r2SCAN+rVV10 predicts that hexagonal Ga<sub>2</sub>TeSe (P6<sub>3</sub>mc, no. 186) has a density of 5.23 g/cm³, an energy above competing phases of 32 meV/atom and a cohesive energy of 3.33 eV/atom.
DFT-r2SCAN predicts that rhombohedral Ag<sub>4</sub>ScSn<sub>3</sub>Te<sub>8</sub>(02-21) (R-3m, no. 166) has a surface energy of 0.33 J/m².
r2SCAN+rVV10 gives cubic Cs<sub>3</sub>IrSn<sub>12</sub> (Fm-3, no. 202) a volume of 39.1 Å³ per atom.
DFT-r2SCAN predicts that tetragonal ZrTaRu<sub>2</sub>SbTe(101) (P-4m2, no. 115) (remark: may be polar) has a surface energy of 1.78 J/m².
r2SCAN+rVV10 gives tetragonal BaAgZnAlTe<sub>4</sub>(301) (I-4, no. 82) (remark: perhaps lowered by a distortion) a surface energy of 0.45 J/m².
DFT-r2SCAN gives orthorhombic Th<sub>3</sub>W<sub>4</sub>N<sub>12</sub> (Amm2, no. 38) a volume of 13.3 Å³ per atom.
r2SCAN+rVV10 predicts that tetragonal Cs<sub>3</sub>Ca<sub>2</sub>F<sub>7</sub> (I4/mmm, no. 139) has a shear modulus of 14 GPa and a Young's modulus of 37 GPa.
HSEsol predicts that Mg2CdZn2Se5 (Imm2) has a calculated least direct gap of 2.36 eV, a calculated band gap with spin-orbit coupling of 2.28 eV, a density of 4.60 g/cm³ and an energy above competing phases of 22 meV/atom.
DFT-r2SCAN predicts that tetragonal YBiO<sub>3</sub> (P4/nmm, no. 129) has a net magnetic moment of 0.00 μB per atom.
DFT-r2SCAN gives HfZnGaAl (Pmmm) a formation energy of -0.43 eV per atom.
DFT-r2SCAN predicts that monoclinic Ti<sub>8</sub>C<sub>2</sub>N (C2/m, no. 12) has a net magnetic moment of 0.00 μB per atom.
DFT-r2SCAN predicts that Ca2Pb3O8 (C2/m) has a volume of 15.3 Å³ per atom.
DFT-r2SCAN gives tetragonal IrGe<sub>2</sub>(114) (I4<sub>1</sub>/acd, no. 142) a surface energy of 1.13 J/m².
r2SCAN+U gives monoclinic Cr<sub>2</sub>P<sub>4</sub>O<sub>13</sub>(110) (P2<sub>1</sub>/c, no. 14) a surface energy of 1.03 J/m².
DFT-r2SCAN predicts that orthorhombic IrPd<sub>2</sub>Sb<sub>2</sub>Te (Pnma, no. 62) has a shear modulus of 31 GPa and a Young's modulus of 86 GPa.
DFT-r2SCAN predicts that Dy12Si12O41 (C2/m) has a density of 5.73 g/cm³.
DFT-r2SCAN predicts that trigonal LiCuMgSe<sub>2</sub>(01-11) (P3m1, no. 156) has a surface energy of 0.35 J/m².
As measured, CaTe (Fm-3m) has a bulk modulus of 41.8 GPa (high-pressure X-ray diffraction). DFT-r2SCAN gives B1 CaTe a bulk modulus of 40 GPa.
DFT-r2SCAN gives orthorhombic Sc<sub>2</sub>OsSi<sub>2</sub> (Pbam, no. 55) (no spin) a volume of 16.6 Å³ per atom.
DFT-PBEsol gives monoclinic Be<sub>2</sub>Co<sub>4</sub>Al<sub>2</sub>O<sub>11</sub>(11-1) (C2/c, no. 15) (no spin) a surface energy of 1.83 J/m².
Experiment gives MgTa2O6 (P42/mnm) a bulk modulus of 205.8 GPa (powder, high-pressure synchrotron X-ray diffraction). DFT-r2SCAN predicts that orthorhombic MgTa<sub>2</sub>O<sub>6</sub> (Pbcn, no. 60) has a bulk modulus of 156 GPa.
r2SCAN+rVV10 gives tetragonal HgZn<sub>3</sub>Te<sub>4</sub> (I-42m, no. 121) a shear modulus of 22 GPa and a Young's modulus of 57 GPa.
r2SCAN+rVV10 gives orthorhombic Cs<sub>3</sub>RbPtTe(101) (Pmn2<sub>1</sub>, no. 31) a surface energy of 0.30 J/m².
DFT-r2SCAN predicts that an interstitial O atom (O<sub>i</sub>) in tetragonal Ti<sub>4</sub>AlSb<sub>2</sub> (I4/mcm, no. 140) has a binding energy of one added O atom of 3.17 eV, a volume that one added O atom takes up of 0.2 Å³ and a change of the cell's net moment with one O atom added of -5.14 μB.